DFT results

Pb2HfZrO6 (space group Fm-3m) by MACE-MPA-0 (machine-learned potential) => average volume per atom 14.6 Å³/atom
W2Nb3 (space group Fmmm) by DFT (PBEsol) => longest W–X distance (X = first-shell neighbor) 3.205 Å
perovskite lanthanum scandium oxide, biaxially strained by +2.4% in the (001) plane by MACE-MPA-0 (machine-learned potential) => ΔE vs. the undeformed cell 11.64 meV atom⁻¹, mean in-plane stress σ∥ (positive = tensile) 5.602 GPa
AgInI4 (space group R-3m) by PBE+D3(BJ) => density of states N(E) averaged over approximately EF ± 0.4 eV 0.755 states/eV per atom
MoReS2Te2, freestanding sheet, +2.4% uniaxial strain along the shortest lattice vector, other dimensions fixed by DFT (PBE) => theoretical electronic band gap 0.00 eV
bcc Fe (space group Im-3m) by DFT (PBEsol) => magnetic moment per atom 2.14 μ_B/atom [experimental value: saturation moment per atom = 2.2 μB (bulk)]
MoSiC2 (space group P3m1), +1.5% biaxial strain in the (11-20) plane by DFT (LDA) => density of states N(E) averaged over approximately EF ± 0.4 eV 0.439 states/eV per atom
InCl (space group Cmcm) by HSE06@PBE => theoretical electronic band gap 1.65 eV
YN (yttrium(III) nitride) (space group P-6m2) by WC => relative energy (rocksalt phase = 0) 482.7 meV atom⁻¹
moissanite-6H (carborundum), initial space group P63mc, form 2 by DFT (LDA) (remark: doubtful: it includes the strain energy of another functional's geometry) => enthalpy of formation -0.27 eV per atom [experimental value: formation enthalpy = -65.2 kJ/mol (6H, 298 K)]
Zn5S4Te (space group R3m) by Stillinger-Weber (force field) => bulk modulus K 106 GPa
Ru2GeSi (space group P21) by DFT (PBEsol) => unit cell dimension a 4.755 Å, unit-cell edge length b 4.763 Å, lattice constant c 4.770 Å, theoretical density 9.312 g/cm³, average nearest-neighbour interatomic distance 2.411 Å, β (conventional cell) 90.95 deg
AgLiCu2Te2 (space group P-3m1) by DFT (PBEsol) => enthalpy of formation -0.18 eV per atom
cubic barium titanium oxide (space group Pm-3m), +2% biaxial (001) strain at constant perpendicular cell length by GW (G₀W₀@PBE) => theoretical electronic band gap 2.80 eV [experimental value: unstrained BaTiO3 (Pm-3m): band gap = 3.41 eV (thermal gap from high-temperature equilibrium conductivity (above 600 C), conductivity minimum vs PO2)]
W3NbSi8 (space group C2/m) by LAK (remark: doubtful: it includes the strain energy of another functional's geometry) => enthalpy of formation -0.24 eV per atom
wurtzite CdTe (space group P63mc), -3% biaxial strain in the (0001) plane by DFT (r2SCAN) => directionally averaged hole effective mass (harmonic mean) 0.238 m₀ [experimental value: unstrained CdTe (F-43m): hole mass = 0.72 mₑ (of the heavy hole)]
CsGaO2 (space group Fd-3m) by HSE06@PBE => theoretical minimum direct band gap 4.742 eV
TiTaRu2 (space group P4/mmm) by DFT (PBE) => average volume per atom 15.3 Å³/atom
IrCo3 (space group Pm-3m) by AM05 (remark: doubtful) => average volume per atom 11.2 Å³/atom
Zr3TaSi8 (space group C222) by PET-OMat-S (machine-learned potential) => lowest Γ-point phonon frequency excluding acoustic modes (imaginary reported as negative) 126.0 cm^-1
Y2Au2MgSn (space group P3m1) by DFT (r2SCAN) => theoretical electronic band gap 0.00 eV
WMoTe4 (space group P-3m1) by HSE06@PBE => theoretical minimum direct band gap 1.360 eV
ZrSiC2 (space group P63mc) by PET-OMat-S+D3(BJ) (machine-learned potential) (remark: without LO-TO splitting) => highest phonon wavenumber at q = 0 (without LO–TO splitting) 829 cm^-1
AuPd (space group P4/mmm), constrained to the AuCu lattice by EAM (force field) => Hill shear modulus 60.03 GPa, E_Hill 168.3 GPa, single-crystal elastic constant C11 362.9 GPa, single-crystal elastic constant C12 214.2 GPa, single-crystal elastic constant C13 273.6 GPa, single-crystal elastic constant C33 319.8 GPa
BaCaZr2O6 (space group Pmm2) by DFT (PBE) (remark: doubtful) => directionally averaged hole effective mass (harmonic mean) 1.607 m₀
BaFeSTe (space group Pmm2) by DFT (PBEsol) => density of states N(E) averaged over approximately EF ± 0.2 eV 1.041 states/eV per atom, spin polarisation of the electronic states near the Fermi level -63.14 %, highest spin magnetic moment among all atomic sites 2.568 Bohr magnetons
Ge3Si3N8 (space group R3) by MACE-MPA-0+D3(BJ) (machine-learned potential) (remark: without LO-TO splitting) => highest phonon wavenumber at q = 0 (without LO–TO splitting) 902 cm^-1
karrooite (magnesium dititanate) by DFT (PBE) => unit cell dimension a 3.753 Å, unit-cell edge length b 9.815 Å, lattice constant c 10.12 Å, theoretical density 3.562 g/cm³, average nearest-neighbour interatomic distance 1.899 Å, d_min(Mg–first shell) 2.023 Å [experimental value: a = 3.745, b = 9.728, c = 9.99 Å (diffraction, on the paper's own axes), density = 3.66 g/cm³ (theoretical full density)]
SiPb (space group F-43m) by PW91 => enthalpy of formation 0.42 eV per atom
Ge7Si (space group P3m1), -2.25% uniaxial strain parallel to [11-20] by PET-OMAD-S (machine-learned potential) (remark: without LO-TO splitting) => highest phonon wavenumber at q = 0 (without LO–TO splitting) 388 cm^-1
Au4Pb2P3Sb (space group Cm), -2% uniaxial strain parallel to [100] by DFT (PBEsol) => longest Au–X distance (X = first-shell neighbor) 2.889 Å, mean transverse strain ε_trans 0.730 %
B2 MgAg (space group Pm-3m) by rVV10 (remark: doubtful) => average electron speed at the Fermi level 12.67 10⁵ m/s